Computed values

GaSb, -4.5% biaxial strain in (111), no Poisson relaxation by PBE+D4 -> energy relative to the unstrained cell 53.82 meV/atom, mean in-plane stress, positive in tension -7.327 GPa
La2O3 (P6/mmm), +2% biaxial strain in the (0001) plane by DFT (PBEsol) -> lattice constant a 6.425 Å, lattice constant c 3.226 Å, density 4.690 g/cm³, mean distance to the nearest neighbour 2.458 Å, shortest distance from O to its first shell of neighbours 2.458 Å, longest distance from O to its first shell of neighbours 2.458 Å; vs experiment: unstrained La2O3 (P-3m1): density = 6.51 g/cm³ (approximate)
INi2P (P-6m2, hexagonal) by vdW-DF-cx -> lowest optical phonon at the zone centre (negative if imaginary) 35.54 cm⁻¹
ordered Zr0.5Ti0.5O2 (Pc, monoclinic) by DFT (PBE) (remark: doubtful) -> mean electron effective mass 2.01 m_e
TaNb2P3 (I4/mmm) by PET-OMAD-S (machine-learned potential) (remark: without LO-TO splitting) -> highest zone-center phonon frequency 404 cm-1
Br4Ti (C2/c, monoclinic) by r²SCAN+D3(BJ) -> lattice constant a 12.28 Å, lattice constant b 7.539 Å, lattice constant c 6.319 Å, density 4.173 g/cm³, mean distance to the nearest neighbour 2.414 Å, β of the conventional cell 90.53 °; vs experiment: Br4Ti (Pa-3): density = 3.42 g/cm³
BaSrTi2O6 (Cm), +3% biaxial strain in the (001) plane, other dimensions held by DFT (PBE) -> hole mass (harmonic mean over directions) 1.436 m_e, energy relative to the unstrained cell 13.15 meV/atom, mean in-plane stress, positive in tension 5.159 GPa
CdCuO2 (P4/mmm) by DFT-LDA -> mean Fermi velocity 5.989 10⁵ m/s
rock-salt TiN (Fm-3m) by r2SCAN meta-GGA (remark: without LO-TO splitting) -> highest zone-center phonon frequency 523 cm-1
Al2W (Fm-3m, cubic), constrained to the TaAl2 lattice by r2SCAN meta-GGA -> density of states within about 0.2 eV of the Fermi level 1.061 states/eV per atom, mean Fermi velocity 3.794 10⁵ m/s
rock-salt BaS (Fm-3m), +1% biaxial strain in the (001) plane by DFT (PBEsol) -> volume 32.7 Å³/atom; vs experiment: unstrained BaS (Fm-3m): volume = 32.58 Å³/atom (diffraction)
Nb5C2N3 (Immm), +2.4% biaxial strain in the (001) plane, other dimensions held by DFT (PBE) -> computed band gap 0.00 eV